Computed values

Ti3Mn2Pd (P4/mmm) was studied in HSE06, where its volume per atom equals 13.8 Å³/atom.

Within SevenNet-l3i5 (machine-learned potential), HfZrO4 (Pc) is found to have a volume per atom of 11.6 Å³/atom.

Ir2Hg5 (C2/m) was studied in HSE06, where its volume per atom equals 22.3 Å³/atom.

K4CdAs2 (R-3m) (at 2 GPa) was studied in r²SCAN, where its volume per atom equals 34.8 Å³/atom. Measurements on K4CdAs2 (R-3m) at ambient pressure find a volume of 38.42 Å³/atom (diffraction).

Within r²SCAN, NaAuF2 (P63/mmc) is found to have a volume per atom of 13.0 Å³/atom.

Within MACE-MPA-0 (machine-learned potential), LiNb3O8 (lithium triniobate) (C2/c) is found to have a volume per atom of 12.2 Å³/atom. Experiment gives LiNb3O8 (P21/c) a volume of 11.39 Å³/atom (diffraction).

Within r²SCAN, loellingite iron diarsenide is found to have a volume per atom of 15.0 Å³/atom. Experiment gives it a volume of 15.24 Å³/atom (diffraction).

Pd9MgZn2 (P-3m1) was studied in PBEsol, where its volume per atom equals 14.4 Å³/atom.